Measurements on bulk MgCl2 (R-3m) find a band gap of 7.5 eV (estimated from Cl K X-ray emission and absorption spectra). Within LDA, a two-dimensional structure of CdI2-type MgCl2 (1-layer) is found to have a theoretical lowest direct band-gap energy E_dir of 5.809 eV. A (10-10) slab of ThRhAl (P-62m) (18.4 Å thick) was studied in r2SCAN, where its DOS within ~0.2 eV of EF equals 0.641 states/eV per atom. Within PBE+D3(BJ), In4Ga2Al2Sb3As5 (Amm2) is found to have a mixing enthalpy with respect to Pmm2 In2GaAlSb4 and Pmm2 In2GaAlAs4 of 17.99 meV/atom. MgCdZn4O6 (P3m1) was studied in HSE06@PBE, where its theoretical widest DOS gap near the Fermi level EF equals 1.800 eV and its theoretical occupied-unoccupied gap equals 1.800 eV. Within PBE+D3(BJ), a two-dimensional structure of InGaSSe (R3m) (3-layer stack) (remark: doubtful) is found to have an E_vac − E_CBM of 4.04 eV. PdZn (R-3m) was studied in LDA, where its unit-cell edge length a equals 2.826 Å, its lattice parameter c equals 11.85 Å, its density equals 10.44 g cm⁻³, its average nearest-neighbor distance ⟨dNN⟩ equals 2.562 Å and its minimum nearest-neighbour distance equals 2.562 Å. Within LDA, the (11-20) surface of Zn2AsBr (R3m) (4.0 Å film) is found to have an ionization potential of 5.94 eV. Experiment gives undoped PbSb2O6 (P-31m) a band gap of 3.54 eV (powder, UV-vis diffuse reflectance). A neutral Sb vacancy in PbSb2O6 (P-31m) (27-atom cell) was studied in r2SCAN, where its theoretical widest DOS gap near the Fermi level EF equals 1.569 eV and its theoretical occupied-unoccupied gap equals 0.000 eV. Within PBE, SnBiSbTe4 (R3m) (remark: doubtful: it includes the strain energy of another functional's geometry) is found to have a heat of formation of -0.22 eV per atom. A neutral Pt vacancy (next to 3 S and 3 Se) in Sn2Pt2SSe7 (P3m1) (36-atom cell) was studied in PBE+D3(BJ), where its DOS within ~0.4 eV of EF equals 0.328 states/eV per atom. A Ta substitutional on Nb (Ta_{Nb}) (site 2 of 2) in NbMoN2 (P3m1) (on 1 of 8 sublattice sites) was studied in r2SCAN, where its DOS within ~0.4 eV of EF equals 0.299 states/eV per atom. Measurements on HGaO2 (Pnma) find a band gap of 4.9 eV (nanostructure, UV-vis absorption). tsumgallite (HGaO2) was studied in LDA, where its theoretical energy gap equals 3.56 eV. Within optB86b-vdW, cubic perovskite SrNbO3 is found to have a DOS within ~0.4 eV of EF of 0.248 states/eV per atom. A (101) slab of tetragonal BaFe2As2 (3.8 Å thick) was studied in PET-OMat-S (machine-learned potential), where its specific surface energy equals 0.82 J m-2. Within PBEsol, HgAlInSe4 (C2) is found to have a volume of 27.1 Å^3/atom. A neutral Al-on-Sb antisite (next to 1 Al and 3 Ga) in GaAlSb2 (Cm) (under -1% of biaxial strain in the (11-20) plane, 32-atom cell, from the pure elements) was studied in PBEsol, where its formation energy equals 1.74 eV. Experimentally, Al0.5Ga1.5O3 (alloy, monoclinic beta, C2/m) has a band gap of 5.15 eV (film, XPS energy loss onset). Ga3AlO6 (R3) was studied in AM05, where its theoretical widest DOS gap near the Fermi level EF equals 3.384 eV and its theoretical occupied-unoccupied gap equals 3.384 eV. Within SevenNet-l3i5 (machine-learned potential), Cu substituting for Zn (site 1 of 2) in CdZn2Te3 (P63mc) (1 in 12) is found to have an energy of substitution of 0.97 eV. Within PBE, a (110) slab of TiSiO4 (I4_1md) (6.6 Å thick) is found to have an average nearest-neighbor distance ⟨dNN⟩ of 1.770 Å, a slab thickness d between the centres of the outermost atoms of 6.225 Å and a minimum nearest-neighbour distance of 1.713 Å. The (010) surface of BaScGa8 (C2/m) (6.9 Å film) was studied in PBEsol, where its specific surface energy equals 0.67 J m-2. Within PBE+D3(BJ), a two-dimensional structure of In2SeS (P-3m1) (1-layer) (remark: doubtful) is found to have an E_vac − E_CBM of 4.58 eV. Within PBE+D3(BJ), a (11-20) slab of MgSnN2 (R3m) (6.8 Å thick) is found to have a specific surface energy of 1.63 J m-2. In the lab, bulk AgBr (phase not stated) shows a smallest direct gap of 4.44 eV (4.2 K, exciton peak plus binding energy, optical absorption). A (11-20) slab of wurtzite AgBr (13.1 Å thick) was studied in r2SCAN, where its theoretical lowest direct band-gap energy E_dir equals 1.926 eV. Within optB86b-vdW, a (001) slab of CoNiSi2 (P2_1) (17.9 Å thick) (remark: doubtful: it includes the strain energy of another functional's geometry) is found to have a specific surface energy of 1.57 J m-2.